DFT results

With PBEsol, we obtain for the (100) tetragonal Fe2 Mn1 Ni3 surface [No. 129] (film 5.2 angstroms in thickness) a net magnetic moment μ of 1.85 μ_B/atom.
Calculations on the (010) monoclinic Li2 Te3 U1 surface [No. 12] (film 6.4 angstroms in thickness) with HSE06 yield a net magnetic moment μ of 0.33 μ_B/atom.
With r²SCAN, we obtain for orthorhombic Ni1 O5 Ti2 [No. 63] a net magnetic moment μ of 0.25 μ_B/atom.
With HSE06, we obtain for a (101) film of CrAl4 (about 12 Å thick ({215} on the underlying tetragonal axes), with In for the outermost Al) a net magnetic moment μ of 0.58 μ_B/atom.
Calculations on rhombohedral Co3 Ni1 Pd1 [No. 160] with MGGAC yield a net magnetic moment μ of 1.31 μ_B/atom.
Calculations on triclinic Mn1 Se8 Sn2 V1 [No. 2] with rev-vdW-DF2 (remark: not the ground state) yield a net magnetic moment μ of 0.31 μ_B/atom.
With r²SCAN, we obtain for a slab cut parallel to the (100) plane of Fe1 Ir2 Rh1 (~8 Å slab cut parallel to {110} of the tetragonal parent structure, with Co occupying the outermost Fe sites) a net magnetic moment μ of 0.88 μ_B/atom.
With r²SCAN, we obtain for a 2D slab of monoclinic Pt1 Se6 Sn1 V1 [No. 8] (2 ML) a net magnetic moment μ of 0.11 μ_B/atom.
Calculations on the (010) orthorhombic Al1 Fe2 Pt3 surface [No. 65] (film 11.7 angstroms in thickness) with HISS yield a net magnetic moment μ of 1.21 μ_B/atom.
Calculations on cubic Cl6 Cs2 K1 Mo1 [No. 225] with LDA yield a net magnetic moment μ of 0.30 μ_B/atom.
With r²SCAN+rVV10, we obtain for LiCrGe2O6 [C2/c] a net magnetic moment μ of 0.30 μ_B/atom.
With r²SCAN, we obtain for the (100) orthorhombic Mn2 Pt5 Zn1 surface [No. 55] (film 10.9 angstroms in thickness) a net magnetic moment μ of 1.18 μ_B/atom.
With BEEF-vdW, we obtain for the (10-10) rhombohedral Cl6 Ge1 Mn1 Tl2 surface [No. 148] (film 8.3 angstroms in thickness) (remark: not the ground state) a net magnetic moment μ of 0.50 μ_B/atom.
Calculations on tetragonal Co1 Ni2 Pd1 [No. 123] with rVV10 yield a net magnetic moment μ of 0.79 μ_B/atom.
With rSCAN, we obtain for cubic Co1 F6 K2 [No. 225] a net magnetic moment μ of 0.56 μ_B/atom.
With vdW-DF-cx, we obtain for the (110) tetragonal Co2 Cu2 Ni1 surface [No. 107] (film 5.2 angstroms in thickness) a net magnetic moment μ of 0.84 μ_B/atom.
Calculations on the (100) tetragonal Br5 Cl1 Cs2 Ir1 surface [No. 107] (film 11.0 angstroms in thickness) with HSE06 yield a net magnetic moment μ of 0.11 μ_B/atom.
With LDA, we obtain for FeNi3B2 [Fmm2] a net magnetic moment μ of 0.35 μ_B/atom.
Calculations on monoclinic Cr1 Nb1 Te5 [No. 11] with r²SCAN yield a net magnetic moment μ of 0.41 μ_B/atom.
Calculations on the (10-10) hexagonal B1 Fe1 Ta1 surface [No. 189] (film 5.1 angstroms in thickness) with PBEsol+SOC yield a net magnetic moment μ of 0.22 μ_B/atom.
Calculations on hexagonal iron (Fe) [No. 191] with PBEsol+SOC yield a net magnetic moment μ of 0.00 μ_B/atom. When Fe (bcc, Im-3m) is measured, the saturation moment per atom is 2.2 μB.
Calculations on the (010) orthorhombic Fe2 Ge1 O5 surface [No. 63] (film 9.8 angstroms in thickness) with HSE06 yield a net magnetic moment μ of 1.25 μ_B/atom.
Calculations on the (100) tetragonal Ir1 O4 Rb4 surface [No. 87] (film 12.2 angstroms in thickness) with LDA (remark: not the ground state) yield a net magnetic moment μ of 0.33 μ_B/atom.
Calculations on tetragonal Co3 Si1 [No. 140] with PBEsol+SOC yield a net magnetic moment μ of 0.43 μ_B/atom.